DFT results

We ran SCAN on AsAu2Cs (Cmcm, No. 63) (remark: doubtful: it includes the strain energy of another functional's geometry) and found that its enthalpy of formation is -0.51 eV atom⁻¹.
When Mg4ZnGa (P4/mmm) (+1.5% uniaxial strain along [100]) is calculated with SCAN+rVV10, the D(E) averaged from about 0.2 eV below to about 0.2 eV above EF is 0.355 states/eV per atom.
When Al4Fe3 (I4/mmm, No. 139) is calculated with HSE06 hybrid DFT, the calculated band-gap energy is 0.00 eV.
We ran r²SCAN+SOC on AlPt4Zn3 (I4/mmm, No. 139) and found that its average volume per atom is 14.2 Å3/atom.
We ran DFT (PBEsol) on Mn6Ga2Al (C2/m) (remark: doubtful) and found that its enthalpy of formation is -0.05 eV atom⁻¹.
When BaLaCuS2Se (Cmcm) is calculated with DFT (PBEsol), the enthalpy of formation is -1.71 eV atom⁻¹.
We ran OFR2 on Au2SnSb (P-6m2) and found that its enthalpy of formation is -0.10 eV atom⁻¹.
We ran DFT (PBEsol) on Nb2Ni2Zn3 (C2/m, No. 12) (under uniaxial strain of +1% in the [010] direction) and found that its average volume per atom is 13.8 Å3/atom.
When Fe3Mo (Pm-3n, No. 223) (using the CrFe3 cell parameters) is calculated with DFT (PBEsol), the elastic stiffness c44 is 66.85 GPa, the maximum local spin moment is 1.855 Bohr magnetons, the isotropic Poisson ratio (VRH) is 0.354, the longitudinal sound velocity vl (polycrystalline) is 6.969 km/s, the aggregate shear-wave velocity VS is 3.308 km/s and the ΘD (elastic) is 497.4 K.
When Mn2Ru3Pt2Ni3 (P4/mmm) is calculated with r2SCAN meta-GGA (remark: doubtful), the incompressibility is 219 GPa.
We ran PBEsol+DMFT on CoPd3Pt3 (R3m, No. 160) and found that its calculated band-gap energy is 0.00 eV.
We ran r2SCAN meta-GGA on Ag4WO5 (I4/m) (-1% biaxial strain in the (001) plane) and found that its (001) out-of-plane strain is 0.461 %.
When CdCu2Y2 (P4/mbm, No. 127) (using the MgY2Cu2 cell parameters) is calculated with r²SCAN+D3(BJ), the calculated band-gap energy is 0.00 eV.
We ran SevenNet-0 (machine-learned potential) on W2AlC (P63/mmc) and found that its elastic stiffness c44 is 33.55 GPa, its isotropic Poisson ratio (VRH) is 0.392, its longitudinal sound velocity vl (polycrystalline) is 4.532 km/s, its aggregate shear-wave velocity VS is 1.908 km/s and its ΘD (elastic) is 270.3 K.
We ran r²SCAN+D3(BJ) on CaSi2 (P42/mnm) (remark: doubtful: it includes the strain energy of another functional's geometry) and found that its enthalpy of formation is 0.36 eV atom⁻¹. Experimentally, CaSi2 (6-layer polytype, R-3m) has a formation enthalpy of -113.4 kJ/mol (powder, 298 K, Knudsen effusion mass spectrometry and microbalance).
We ran DFT (PBEsol) on CuAl (Cmcm) and found that its average volume per atom is 13.4 Å3/atom. Experimentally, CuAl (C2/m) has a volume of 14.03 Å³/atom (diffraction).